Simulation summary

RuIrGeSi (P4mm) by r²SCAN+SOC → DOS near E$_{F}$ (about ±0.2 eV) 0.426 states/eV per atom, avg. Fermi velocity v$_{F}$ 5.224 10⁵ m/s
RuAl$_{2}$ (Fddd, #70) by PBEsol → volume 13.7 Å3/atom
zinc-blende GaP (F-43m, #216), +1.6% biaxial strain in the (001) plane by revTPSS → volume 20.7 Å3/atom; vs measured: unstrained GaP (F-43m): volume 20.24 Å³/atom (diffraction)
rock-salt TiC (Fm-3m), -0.8% biaxial strain in the (001) plane by MEAM (force field) → volume 10.7 Å3/atom; vs measured: unstrained TiC (Fm-3m): volume 10.13 Å³/atom (diffraction)